Simulation summary

CoMoF7 (space group P2_1/c) was studied in r2SCAN+U+rVV10, where its maximum local magnetic moment equals 2.59 μB, its magnetic polarization J equals 0.00 T and its energy gain of the FM state over the most stable alternative spin configuration equals -14 meV per magnetic atom.
Within the learned potential PET-MAD, at its own relaxed structure and not DFT's, ZnSiAs2 (space group P-4m2) is found to have a MLIP-relaxed volume of 21.52 Å³/atom, a MLIP formation energy (MLIP-relaxed structures) of -0.242 eV per atom and a ML-potential decomposition energy (negative if stable, all structures relaxed with the same potential) of 35 meV/atom. Experimentally, ZnSiAs2 (I-42d) has a formation enthalpy of -92.9 kJ/mol.
Within r2SCAN+U, InTiO3 (space group P-31m) is found to have a density of 4.48 g/cm^3 and a formation energy with respect to competing phases of 19 meV/atom.
Within r²SCAN, Ti3FeCo2N (space group Fd-3m) is found to have a magnetic moment per atom of 0.61 μB/atom.
RbFe5Ti5F36 (space group P2/m) was studied in r2SCAN+U, where its heat of formation equals -3.15 eV per atom.
Fe11CuAl22 (space group P4/mmm) was studied in r²SCAN, where its V/N equals 12.6 Å³/atom.
Zn3Au2F12 (space group P-1) (no spin) was studied in r²SCAN, where its density equals 6.02 g/cm^3 and its cohesive energy equals 3.13 eV per atom.
Ti2V10Ga3Sb (space group Pmmm) was studied in r²SCAN, where its magnetic moment per atom equals 0.00 μB/atom.
the (10-12) Fe4GeO8 surface (space group P6_3mc) was studied in r²SCAN (remark: may be polar), where its γ_surf equals 1.02 J m-2.
AgPtSe2 (space group C2/m) was studied in r2SCAN+rVV10, where its density equals 9.44 g/cm^3, its formation energy with respect to competing phases equals 119 meV/atom, its cohesive energy equals 3.89 eV per atom and its DOS at EF equals 0.17 per eV per atom.
Within r2SCAN+rVV10, MnSb2Se5 (space group P2_1/m) is found to have a maximum local magnetic moment of 3.42 μB, a magnetic polarization J of 0.17 T, an abs(P(EF)) of 75 % and an energy gain of the FM state over the most stable alternative spin configuration of 5 meV per magnetic atom.
MnFe2Sb3 (space group P6_3/mcm) was studied in r²SCAN, where its magnetic moment per atom equals 0.57 μB/atom.
V4SiC3 (space group P6_3/mmc) was studied in r²SCAN, where its V/N equals 10.1 Å³/atom.
Cu2GeSb2S6 (space group C2) was studied in optB86b-vdW, where its density equals 4.08 g/cm^3 and its formation energy with respect to competing phases equals 72 meV/atom.
Within r2SCAN+rVV10, the (001) Sb8Se3S9 surface (space group P-1) is found to have a γ_surf of 0.23 J m-2.
SrTaO3(SO4) (space group R-3m) was studied in r²SCAN (remark: the magnetic order is undecided), where its maximum local magnetic moment equals 0.24 μB, its magnetic polarization J equals 0.09 T, its abs(P(EF)) equals 100 % and its energy gain of the FM state over the most stable alternative spin configuration equals 2 meV per magnetic atom.
Within r2SCAN+U+rVV10, Sn2VO6 (space group Pmn2_1) (remark: the magnetic order is undecided) is found to have a magnetic moment per atom of 0.11 μB/atom.
Within r2SCAN+rVV10, NbVS3 (space group P-3c1) is found to have a maximum local magnetic moment of 1.76 μB, a magnetic polarization J of 0.05 T and an abs(P(EF)) of 67 %.
Within r²SCAN, wurtzite-derived BeCN2 is found to have a bulk modulus of 327 GPa.
Within r²SCAN, HfFe3 (space group R-3m) is found to have a magnetic moment per atom of 1.51 μB/atom.
PdInF5 (space group C2/c) was studied in r²SCAN, where its maximum local magnetic moment equals 1.38 μB, its magnetic polarization J equals 0.00 T and its energy gain of the FM state over the most stable alternative spin configuration equals -41 meV per magnetic atom.
Within r2SCAN+DMFT at 600 K with a fixed double counting, paramagnetic, V2FeB2 (space group P4/mbm) (double counting: fixed, bands: r2scan, kelvin: 600) is found to have a paramagnetic DMFT band gap of 0.0 eV, a largest screened local moment along one axis from paramagnetic DMFT of 1.05 μB and a highest DMFT-calculated instantaneous local moment along the quantization axis of 1.92 μB.
CuHfF2 (space group P-4) was studied in r²SCAN (remark: the magnetic order is undecided), where its magnetic moment per atom equals 0.05 μB/atom.
Fe3CoAl4 (space group P1) was studied in r²SCAN, where its V/N equals 12.6 Å³/atom.
WIr2Be9 (space group Pmmn) was studied in r²SCAN, where its magnetic moment per atom equals 0.00 μB/atom.
Within r2SCAN+rVV10, BiZn2Mn2GaTe4 (space group Pmn21) is found to have a density of 5.72 g/cm^3, a formation energy with respect to competing phases of 57 meV/atom and a cohesive energy of 2.98 eV per atom.
Within G0W0@HSE06, Ni(SCN)2 (space group C2/m) is found to have a spin-conserving Eg^dir (G0W0/HSE06) of 4.20 eV, a spin splitting of the conduction band edge (HSE06+G0W0) of 0.00 eV, a G0W0 quasiparticle band gap with an HSE06 starting point of 3.98 eV and a VBM spin splitting (G0W0, HSE06 starting point) of 0.00 eV. Experimentally, it has a band gap of 2.5 eV (powder, diffuse reflectance).
the (110) CsBC2O6 surface (space group I-42d) was studied in r²SCAN, where its γ_surf equals 0.36 J m-2.
Within r2SCANh, LiBa3Sc2InSb2O5 (space group I-4m2) is found to have a magnetic moment per atom of 0.00 μB/atom.
Within r²SCAN, Mg5In3N4 (space group P-3m1) (treated as non-magnetic) is found to have a heat of formation of -0.52 eV per atom.
Nb2MoTe4 (space group P4/m) was studied in r2SCAN+rVV10, where its magnetic moment per atom equals 0.00 μB/atom.
UReO6 (space group P21/c) was studied in r2SCAN+rVV10, where its magnetic moment per atom equals 0.00 μB/atom.